DFT results

PBE predicts that CaMg intermetallic in R-3m (C2/m order) has a cell volume per atom of 33 Å³/atom.

MACE-MPA-0 (machine-learned potential) predicts that manganese zinc sulfide (Mn2ZnS3) in Immm (remark: not the ground state) has a cell volume per atom of 17 Å³/atom.

PBE predicts that Ni2AuIn3 intermetallic in Cmmm (+1% uniaxial strain along [010]) has a cell volume per atom of 19 Å³/atom.

PBE+D4 gives Ga3PNSb in Imm2 a cell volume per atom of 19 Å³/atom.

PBE+U predicts that Cr2S3O9 in P6_3/m has a cell volume per atom of 14 Å³/atom.

PBE predicts that RuIr intermetallic in P-6m2 has a cell volume per atom of 14 Å³/atom.

LDA gives La2Co3Cu3 in Pmmm (+2.4% biaxial strain in the (001) plane) a cell volume per atom of 15 Å³/atom.

r2SCAN gives B2 MgAu a cell volume per atom of 17 Å³/atom. When it is measured, the volume is 17.31 Å³/atom (diffraction).

LDA predicts that ordered Sn0.125Ge0.75Si0.125 in Cm (+3% biaxial strain in the (001) plane) has a cell volume per atom of 24 Å³/atom.

PET-MAD-S 1.6 (machine-learned potential) gives In2B2N3As in Cm (at 5 GPa) a cell volume per atom of 12 Å³/atom.

PBE gives manganese tantalum oxide (Mn2Ta2O7) in Fd-3m (+0.8% biaxial strain in the (001) plane) (remark: not the ground state) a cell volume per atom of 13 Å³/atom.

PET-OMat-S (machine-learned potential) predicts that Co3PdGeSi3 in Pm has a cell volume per atom of 13 Å³/atom.

PBE+U predicts that zinc oxide (ZnO) (-0.8% uniaxial strain along [1-100]) has a cell volume per atom of 12 Å³/atom. In experiments on unstrained ZnO (P63mc), the volume is 11.90 Å³/atom (293 K, diffraction).

PET-OMat-S (machine-learned potential) predicts that Ga2AlNAs2 in Imm2 has a cell volume per atom of 19 Å³/atom.

PBEsol predicts that lanthanum scandium tantalum oxide (La2ScTaO7) in Cmmm has a cell volume per atom of 14 Å³/atom.

revPBE predicts that B1 ZnS has a cell volume per atom of 17 Å³/atom. Measurements on ZnS (4-layer polytype, P63mc) find a volume of 19.81 Å³/atom (diffraction).

rigid-ion Morse (force field) gives B1 SrO a cell volume per atom of 17 Å³/atom. Experiment gives SrO (Fm-3m) a volume of 17.01 Å³/atom (diffraction).

PBE+D3(BJ) predicts that Mg2AsI in R3m has a cell volume per atom of 31 Å³/atom.

PET-MAD-S 1.6 (machine-learned potential) gives theta-CuGa2 a cell volume per atom of 15 Å³/atom. When it is measured, the volume is 15.59 Å³/atom (diffraction).

PBE+D3(BJ) gives 2H-PbI2 in P-3m1 (-2.4% biaxial strain in the (0001) plane) a cell volume per atom of 41 Å³/atom. Experiment gives unstrained PbI2 (P-3m1) a volume of 41.79 Å³/atom (diffraction).

PET-OMAD-S (machine-learned potential) predicts that AgInCr2O8 in I-4 has a cell volume per atom of 11 Å³/atom.

PBE+D3(BJ) gives ordered Hf0.75Ti0.25S2 in P2/m (-0.75% biaxial strain in the (001) plane) a cell volume per atom of 20 Å³/atom.

GFN1-xTB (tight binding) gives ScGa3O6 in Cm a cell volume per atom of 10 Å³/atom.

PET-OMAD-S (machine-learned potential) gives Sc6CdB2Sb in P4/mmm a cell volume per atom of 20 Å³/atom.

PBEsol gives SnSi3 in P-4m2 a cell volume per atom of 23 Å³/atom.

SevenNet-0 (machine-learned potential) gives indium copper oxide (InCuO) in Pma2 (at 6 GPa) a cell volume per atom of 15 Å³/atom.

MACE-MPA-0 (machine-learned potential) gives strontium hafnium tin oxide (Sr2HfSnO6) in P4/mmm a cell volume per atom of 14 Å³/atom.

PBEsol gives HfZrO4 in I41/a (+4.5% biaxial strain in the (001) plane) a cell volume per atom of 12 Å³/atom.

rev-vdW-DF2 gives ordered Ge0.5Sn0.5O in P4mm a cell volume per atom of 16 Å³/atom.

MACE-MPA-0 (machine-learned potential) predicts that tantalum niobium oxide (TaNbO5) in P2/m has a cell volume per atom of 13 Å³/atom.

PBE+D3(BJ) gives ordered GaSe0.5S0.5 in P-6m2 a cell volume per atom of 23 Å³/atom.

r2SCAN gives barium zirconium sulfide (BaZrS3) in P6_3/mmc a cell volume per atom of 26 Å³/atom.